First-principles data

LaPd3Au2 in P6/mmm | r2SCAN | D_calc: 12.11 g/cm3 | mean nearest-neighbour (NN) spacing: 2.811 Å | a-axis lattice constant: 5.498 Å | length of lattice vector c: 4.464 Å | average distance from the La site to its 18 nearest neighbors: 3.419 Å
trigonal CsLaS₂O₈ in No. 164 | SevenNet-0 (machine-learned potential) | Hill shear modulus: 8.29 GPa | VRH Young's modulus: 22.13 GPa | elastic modulus C11: 45.32 GPa | elastic modulus C12: 23.83 GPa | elastic modulus C13: 13.09 GPa | elastic modulus C33: 25.18 GPa
orthorhombic W₂RuPt in No. 65 | PBEsol | density of electronic states g(E) within roughly 0.2 eV on either side of the Fermi level: 0.569 states/eV per atom | mean Fermi speed: 5.428 10⁵ m/s | Hill shear modulus: 169.2 GPa | VRH Young's modulus: 433.7 GPa | direction-averaged Drude plasma frequency: 6.589 eV | (ρλ)_avg over directions: 8.450 10⁻¹⁶ Ω m²
BaFeO3 in Pm-3m, -1.5% biaxial strain in the (001) plane | PBEsol+SOC | density of electronic states g(E) within roughly 0.2 eV on either side of the Fermi level: 0.231 states/eV per atom | largest local magnetic moment (spin contribution): 2.766 μB | max. abs. orbital moment on a single atom: 0.024 μB
hexagonal Ti₄Al₃ in No. 191 | PET-MAD-S 1.6 (machine-learned potential) | E_form: -0.39 eV atom⁻¹
Tl2SnZn2Te4 in C2/m | r2SCAN | E_form: -0.38 eV atom⁻¹
hexagonal InCu in No. 194 | MACE-MPA-0 (machine-learned potential) | wavenumber of the lowest-lying optical phonon at the Brillouin zone centre (negative if imaginary): 91.14 1/cm
orthorhombic BaSrPdAg in No. 38 | PET-OMat-S (machine-learned potential) | mean atomic volume: 32.1 A^3/atom
orthorhombic CaAg₃Si₂ in No. 65 | vdW-DF2 | mean atomic volume: 21.3 A^3/atom
FePt in Pmma | HSE06 | density of electronic states g(E) within roughly 0.4 eV on either side of the Fermi level: 0.424 states/eV per atom | largest local magnetic moment (spin contribution): 3.595 μB [expt.: FePt (P4/mmm): ordered moment 2.8 μB (for Fe, by neutron diffraction, on a bulk sample)]
Li2InGaSe4 in I-42m | r2SCAN+SOC | mean atomic volume: 24.5 A^3/atom
rhombohedral GaAl₃As₃Sb in No. 160 | PET-OMAD-S (machine-learned potential) | wavenumber of the lowest-lying optical phonon at the Brillouin zone centre (negative if imaginary): 71.09 1/cm | κl,avg (300 K): 30.82 W m⁻¹ K⁻¹ | phonon thermal conductivity perpendicular to the c-axis at 300 K: 29.34 W m⁻¹ K⁻¹ | c-axis phonon thermal conductivity κph at T = 300 K: 33.77 W m⁻¹ K⁻¹ | average lattice thermal conductivity of the isotopically pure crystal at 300 K: 31.18 W m⁻¹ K⁻¹
CdInPTe in R3m | HSE06 | electron effective mass: 0.06 mₑ
tetragonal Ga₂S₂Te in No. 109 | r2SCAN | a-axis lattice constant: 7.139 Å | length of lattice vector c: 10.23 Å | D_calc: 4.220 g/cm3 | mean nearest-neighbour (NN) spacing: 2.350 Å | mean bond length at the Te site for 2-fold coordination: 2.561 Å
hexagonal CaCu₃B₂ in No. 191 | SevenNet-l3i5 (machine-learned potential) | E_form: 0.03 eV atom⁻¹
monoclinic Mg₃Pd₆AgAu₂ in No. 12 | r2SCAN+D3(BJ) | density of electronic states g(E) within roughly 0.4 eV on either side of the Fermi level: 0.394 states/eV per atom | MgPd₂Ag–MgPd₂Au mixing energy (P4/mmm endmembers as reference): -1.067 meV per atom
Ba4In3Ga3Si2 in Imm2 | vdW-DF2 | mean atomic volume: 34.2 A^3/atom
hexagonal Hf₄ZnInN₂ in No. 187 | LDA | E_form: -1.26 eV atom⁻¹
orthorhombic PbLaKSeTe₂ in No. 63 | r2SCAN (remark: doubtful) | direction-averaged optical dielectric constant: 6.851 | isotropically averaged refractive index n(λ → ∞): 2.618
YNi3Ag2 in P6/mmm | r2SCAN+rVV10 | mean atomic volume: 15.6 A^3/atom
rhombohedral Ga₂AsBi in No. 160, keeping the Ga₂AsSb lattice | HSE06 | calculated band-gap energy: 0.00 eV
monoclinic Ta₂O₅ in No. 12 | HSE06+BSE (remark: doubtful: a label or description may not fit the structure that was computed) | binding energy E_bind of the lowest momentum-direct exciton: 0.730 eV
hexagonal LiMgSb in No. 186 | r2SCAN (remark: doubtful) | electron effective mass: 0.42 mₑ
cubic WSi in No. 198 | PBEsol | mean atomic volume: 14.2 A^3/atom
tetragonal TaPt₈ in No. 139, +0.8% strain applied along the [100] axis | r2SCAN | length of lattice vector c: 3.912 Å | D_calc: 20.80 g/cm3 | mean nearest-neighbour (NN) spacing: 2.748 Å | d_min(Pt–first shell): 2.723 Å | maximum first-shell bond length around platinum: 2.890 Å | average lateral strain: -0.284 %
monoclinic MgZnCd₅Te₇ in No. 8, at 1 GPa | HSE06 | calculated Eg (direct): 1.851 eV
tetragonal Ti₅ZnAl₄ in No. 123 | r2SCAN | room-temperature resistivity: 26.0 μΩ-cm
tetragonal Ti₄P₅ in No. 87 | MS-B86bl (remark: doubtful: it includes the strain energy of another functional's geometry) | E_form: -0.90 eV atom⁻¹
monoclinic BiSbTe₃ in No. 12 | vdW-DF2 | Sb₂Te₃–Bi₂Te₃ mixing energy (P3̄m1 endmembers as reference): 0.87 meV per atom
monoclinic Y₆AlCr₂N₃ in No. 12 | HSE06 (remark: not the ground state) | E_form: -0.80 eV atom⁻¹
trigonal TiZrTaSe₆ in No. 156 | r2SCAN-L | calculated band-gap energy: 0.00 eV
tetragonal LaCu₂Zn₂ in No. 139 | r2SCAN | mean atomic volume: 18.1 A^3/atom